Simulation summary

formula & symmetry & system & experiment & method & remark & result \\
\hline
osmium digermanide & C2/m, no. 12 & - & - & HSE06 & - & energy of formation -0.2 eV per atom \\
β-sulfate of potash & - & - & - & PBE+D3 & the highest polar mode's & TO phonon at Γ 1119 cm⁻¹ \\
antifluorite Mg2Sn & Fm-3m & - & formation enthalpy = -18.3 kcal/mol (298 K) & r²SCANh & - & energy of formation -0.3 eV per atom \\
KAg$_2$SbS$_4$ & I-42m, no. 121 & - & a = 6.886, c = 8.438 Å (crystal structure determination) & rVV10 & - & lattice constant a 6.936 Å; lattice constant c 8.557 Å \\
SnGeS$_3$ & P2$_1$/c, no. 14 & - & - & PBE+D3 & - & energy of formation -0.4 eV per atom \\
chalcopyrite cadmium silicon diarsenide & I-42d, no. 122 & on the r2SCAN structure & band gap = 1.6 eV & PBE0 & - & calculated band gap 2.0 eV \\
L12 PdCu3 & Pm-3m & - & a = 3.65 Å (L1_2) & r²SCAN+D4 & - & lattice constant a 3.658 Å \\
rock-salt lead monoselenide & - & - & zone-centre LO phonon = 133 cm⁻¹ (NaCl type, 300 K) & PBE & - & highest phonon at Γ with LO-TO splitting 132 cm⁻¹; LO phonon at Γ 132 cm⁻¹ \\
Gd4GaSbS9 & Aea2 & - & volume = 22.16 Å³/atom (293 K, diffraction) & PBEsol & - & volume 22 Å³ per atom \\
potassium metaniobate & Pm-3m, no. 221 & - & C44 = 90 GPa (cubic, high-temperature cubic phase) & revTPSS & - & elastic constant C33 405 GPa; elastic constant C44 94.1 GPa; elastic constant C66 94.1 GPa \\
lanthanum lutetium selenide La$_3$LuSe$_6$ & Pnnm, no. 58 & - & band gap = 1.26 eV (powder, diffuse reflectance) & HSEsol & - & calculated least direct gap 0.87 eV \\
1T-platinum disulphide & P-3m1, no. 164 & - & a = 3.537 Å (CdI2 type) & MS2 & - & lattice constant a 3.530 Å; lattice constant c 5.921 Å \\
cubic rubidium tetrahydridoborate & F-43m, no. 216 & - & - & PBEsol & - & lattice constant a 6.853 Å \\
C15 GdPt$_2$ & - & - & - & r²SCAN+rVV10 & - & cohesive energy 6.65 eV per atom \\
zircon-type ZrSiO$_4$ & - & - & static permittivity = 12 (tetragonal) & HSE06+D3 & - & static permittivity 12 \\
half-Heusler ErPdBi & - & - & - & revPBE & - & volume 25 Å³ per atom \\
yttrium iron garnet (Y$_3$Fe$_5$O$_{12}$) & - & on the r2SCAN+U structure & band gap = 3.0 eV & B3LYP & - & calculated band gap 3.3 eV \\
Ce$_3$Ga$_3$Ge$_2$O$_{10}$S$_3$ & P-62c, no. 190 & - & - & BLYP & - & spin moment of Ce 0.93 μB \\
rubidium cobalt trifluoride & Pm-3m, no. 221 & - & electronic permittivity = 2.18 (infrared reflectivity fit) & PBE+D3 & - & electronic permittivity 3.13 \\
Li2In2GeS6 & Cc & - & volume = 22.29 Å³/atom (296 K, diffraction) & r²SCAN+D3 & - & volume 22 Å³ per atom \\
brucite (MDH) & - & - & formation enthalpy = -924.66 kJ/mol, or -1.9167 eV/atom (brucite, 298.15 K) & SCAN & - & energy of formation -1.9 eV per atom \\
zinc-blende mercury(II) selenide & F-43m, no. 216 & on the r2SCAN+rVV10 structure & band gap = 0.0 eV (zero-gap material) & HSE06 with spin-orbit coupling & - & calculated band gap 0.0 eV \\
fluorite-type terbium(IV) oxide & - & 4f electrons in the valence & optical gap = 2.0 eV (for charge transfer from O 2p to Tb 4f, at an unstated temperature, by diffuse reflectance) & HSEsol & - & calculated least direct gap 2.83 eV \\
RbAuI3 & C2/m & - & volume = 40.85 Å³/atom (295 K, diffraction) & BEEF-vdW & - & volume 46 Å³ per atom \\